crystal  symmetry  system  measured  functional  remark  result
wurtzite MgSe  -  -  -  MACE-MPA-0 (machine-learned potential)  without LO-TO splitting  highest zone-center phonon 262 cm-1
Al2 As2 Ga3 Sb3  Imm2, orthorhombic  -  -  PBE+D3  -  volume 27.1 Å³/atom
Cd3 Se2 Te1  Immm, orthorhombic  -  -  PBEsol  -  volume 24.0 Å³/atom
Au1 Pt1  P-6m2, hexagonal  -  -  r²SCAN  -  density of states within about 0.2 eV of the Fermi level 0.489 states/eV per atom; mean Fermi velocity 7.509 10⁵ m/s
K1 Li1 S6 Ta2  R3, rhombohedral  -  -  PBE0@PBE  -  theoretical band gap 1.98 eV
WMo3N4  P-3m1  -  -  LDA  -  density of states within about 0.2 eV of the Fermi level 0.381 states/eV per atom
Pt1 S4 Ta1  P2/m, monoclinic  -  -  PBE+D3(BJ)  -  volume 19.1 Å³/atom
Ni1 O1  R-3m, rhombohedral  biaxially strained by +3% in the (11-20) plane  unstrained Ni1 O1 (Fm-3m): volume 9.12 Å³/atom (diffraction)  PET-OMat-S (machine-learned potential)  -  volume 9.8 Å³/atom
LuBi2FeO6  R3  -  -  PET-OMat-S (machine-learned potential)  -  bulk modulus 96 GPa
In1 N4 Sc2 Y1  I4/mmm, tetragonal  -  -  r2SCAN+rVV10  -  theoretical band gap 1.02 eV
V2MoReS8  -  sheet  -  PBE  -  lattice constant a 6.324 Å; lattice constant b 11.00 Å; mean distance to the nearest neighbour 2.365 Å; height between the outermost atoms 3.051 Å; shortest distance from S to its first shell of neighbours 2.347 Å; longest distance from S to its first shell of neighbours 2.404 Å
B2 MgAu  -  -  volume 17.31 Å³/atom (diffraction)  PW91  -  volume 18.1 Å³/atom
O6 Pb1 Sb1 Ta1  F-43m, cubic  -  -  PBEsol  doubtful  hole mass (harmonic mean over directions) 1.604 m_e
Cd5 In3  P3m1, trigonal  -  -  PBE  -  density of states within about 0.2 eV of the Fermi level 0.396 states/eV per atom
I1 P2 S4 Sc1  P4/mmm, tetragonal  -  -  PET-MAD-S 1.6 (machine-learned potential)  -  volume 24.5 Å³/atom
rutile (TiO2)  -  uniaxially strained by -2.4% along [001], zero transverse strain  unstrained TiO2 (rutile, P42/mnm): highest zone-centre phonon 826 cm⁻¹ (B2g, highest Raman-active mode)  PBE  without LO-TO splitting  highest zone-center phonon 793 cm-1
cristobalite-type BAsO4  -  biaxially strained by -1.5% in the (110) plane  unstrained BAsO4 (I-4): volume 11.26 Å³/atom (diffraction)  PBEsol  -  volume 11.4 Å³/atom
Pt1 Se4 Sn1  -  nanosheet, under an in-plane biaxial strain of -3%  -  r²SCAN  -  ionization potential 5.59 eV
Au1 Si3 Sr1  I4mm, tetragonal  biaxially strained by +2.25% in the (001) plane, cell otherwise fixed  -  PET-OMAD-S (machine-learned potential)  -  energy relative to the unstrained cell 10.55 meV/atom; mean in-plane stress, positive in tension 3.812 GPa
Hf1 N2 Ru1  P-3m1, trigonal  -  -  r²SCAN  -  density of states at the Fermi level 0.529 states/eV per atom; mean Fermi velocity 2.000 10⁵ m/s
Li3 Pt1  Fm-3m, cubic  -  -  LDA  -  density of states within about 0.2 eV of the Fermi level 0.289 states/eV per atom; mean Fermi velocity 6.860 10⁵ m/s
Cl2 Cu1 F1 V1  C2/m, monoclinic  at 6 gigapascals  -  HSE06  -  largest spin moment on one atom 2.613 μB
cubic ZnS  -  -  density 4.1 g/cm³ (zinc blende, average for mineral), a = 5.406 Å (sphalerite, synthetic)  PBEsol  -  density 4.200 g/cm³; mean distance to the nearest neighbour 2.321 Å; lattice constant a 5.361 Å; mean distance from the S site to its 4 nearest neighbours 2.321 Å
Nb1 Se2  -  nanosheet, uniaxially strained by +2% along a shortest lattice vector  -  PBE  -  theoretical band gap 0.00 eV
CaF2-type CrO2  -  -  -  r²SCAN  doubtful: it includes the strain energy of another functional's geometry  energy relative to the rutile structure 246.5 meV/atom
Ru1 Si2  Fm-3m, cubic  cell parameters taken from CoSi2  -  PBE  -  density of states within about 0.2 eV of the Fermi level 0.606 states/eV per atom; mean Fermi velocity 6.368 10⁵ m/s
Zn2BiNbN4  Pm  -  -  PBEsol  -  longest distance from N to its first shell of neighbours 2.366 Å
omega-WB2  -  biaxially strained by -1.6% in the (10-10) plane  unstrained WB2 (P63/mmc): volume 8.91 Å³/atom (diffraction)  r²SCAN  -  volume 8.9 Å³/atom
Al1 Cu7  P2/m, monoclinic  -  -  GFN1-xTB (tight binding)  doubtful: it relaxed to a cell whose proportions differ from the given one's by over 8%  volume 14.6 Å³/atom
F4 Fe1 Mg1  Cmmm, orthorhombic  -0.75% [001] uniaxial strain  -  PBE+U  -  magnetic moment 0.67 μB/atom
Ge1 Si3 Ta1 W1  P4mm, tetragonal  +2.25% shear, axes [100] and [001]  -  PBEsol  -  density of states at the Fermi level 0.224 states/eV per atom; energy relative to the unstrained cell 4.507 meV/atom; shear stress 4.481 GPa
N2 Sc1 Y1  P4/mmm, tetragonal  -  -  LDA  -  lowest optical phonon at the zone centre (negative if imaginary) -131.7 cm⁻¹